Na9Ga4 (Cmcm), +1% (001) biaxial strain / LDA (remark: doubtful) / density of electronic states g(E) within roughly 0.4 eV on either side of the Fermi level: 0.399 states/eV per atom
ordered Hf0.75Ti0.25O2 (Amm2) / PBE / calculated minimum vertical band gap: 2.936 eV
CuNb (Pm-3m) / PET-OMat-S (machine-learned potential) (remark: without LO-TO splitting) / highest optical phonon frequency at Γ: 165 cm-1
BaNbPO2 (P4/mmm) / PBEsol / elastic modulus C33: 248.6 GPa / elastic modulus C44: 48.42 GPa / isotropic Poisson ratio (VRH): 0.269 / polycrystalline longitudinal sound velocity: 6.314 km/s / transverse wave speed cT in a polycrystalline solid: 3.548 km/s / Debye characteristic temperature from elastic data: 457.9 K
AlCu (P-1) / LDA / V/N: 13 A^3/atom [experimental value: AlCu (C2/m): volume = 14.03 Å³/atom (diffraction)]
ordered W0.5Mo0.5Te2, 2D slab / HSE03 / CBM depth below vacuum: 3.5 eV
tetragonal BaO2 (I4/mmm) / HSE06@PBE / calculated minimum vertical band gap: 3.898 eV
fcc Er / PBEsol (remark: not the ground state) / elastic modulus C12: 21.20 GPa / elastic modulus C44: 24.02 GPa / max. atomic spin moment ms: 2.346 μB [experimental value: Er (phase not stated): ordered moment = 9 μB (for Er, 4.2 K, neutron diffraction)]
ordered Ga0.75In0.25P (R3m) / PBEsol / CBM effective mass: 0.12 m_e
SnO2 (P3121) / PBE / lowest q = 0 optical phonon frequency ν_opt (minus sign if imaginary): 96.31 cm-1
SnTiMoTe6 (Cm) / LDA / V/N: 26 A^3/atom
ScGe2SbS5, sheet, +1.5% biaxial strain in its plane / HSE06 / calculated minimum vertical band gap: 1.184 eV